* C1b MnNiSb(110) slab, thickness t = 4.1 Å: PBEsol density of states within about 0.2 eV of the Fermi level 0.648 states/eV per atom, largest spin moment on one atom 3.733 μB
* TlCuZrN2 [P-4m2], neutral Cu vacancy, 40-atom cell: HSEsol (remark: doubtful) net spin moment of the cell 0.250 μB, largest spin moment on one atom 0.033 μB
* Sn4S5Te2Se [Cm], iodine at the tellurium position, I doping level: 16.7%: r2SCAN lattice constant a 13.30 Å, lattice constant b 7.650 Å, lattice constant c 7.851 Å, mean distance from the doped site to its 4 nearest neighbours 3.183 Å, change in volume per atom 0.333 %
* BiCo2Zr2Sb [P-4m2]: PBE highest zone-centre vibration of the computed cell 246.5 cm⁻¹, energy of mixing from ZrCoBi and ZrCoSb in the F-43m structure 3.489 meV/atom
* ordered Cd0.5Zn0.5Se [R3m]: HSE03 calculated band gap 1.59 eV; vs experiment: Cd0.5Zn0.5Se (alloy, F-43m): band gap 2.1 eV (experimental value quoted from Adachi's 2009 compilation)
* GaBSb2 [R3m]: WC (remark: doubtful) density of states within about 0.2 eV of the Fermi level 0.053 states/eV per atom
* NbTa2N3 [Ima2]: LDA density of states within about 0.4 eV of the Fermi level 0.115 states/eV per atom
* LaYAl2O6 [R32], Bi substituting for Y, 1 in 4: HSE06@PBE calculated widest gap near the Fermi level 5.488 eV, calculated gap between filled and empty levels 5.488 eV
* HfSSe [P3m1], ultrathin sheet, 5 ML: PBE ionization energy 5.67 eV
* HfZrSn2S8 [Pm]: MS2 hole mass (harmonic mean over directions) 0.773 m_e
* rhombohedral Bi2Se3 [R-3m]: LDA calculated smallest direct gap 0.223 eV; vs experiment: band gap 0.27 eV (tetradymite, 298 K)
* AlGaIn2O6 [P-6m2], mercury at the aluminum position, 1 in every 4 substituted: PBE substitution energy 8.13 eV
* ordered Si0.5Ge0.5O2(010) slab [Cmmm], thickness t = 15.5 Å: HSE06@PBE ionization energy 9.06 eV
* ordered Sc0.5In0.5N [P-3m1], neutral missing nitrogen atom (next to 6 Sc), simulation box of 36 atoms: PBEsol mean outward shift of the defect site's first shell of neighbours 0.103 Å, largest shift of a host atom 0.107 Å
* ordered In0.5Ga0.5N [R3m], lead at the gallium position, 1 in every 7 substituted: LDA (remark: doubtful) net spin moment of the cell 0.114 μB, largest spin moment on one atom 0.025 μB
* Ni3Hf(0001) slab [P6_3/mmc], thickness t = 8.6 Å: PBEsol (remark: doubtful) density of states within about 0.2 eV of the Fermi level 0.617 states/eV per atom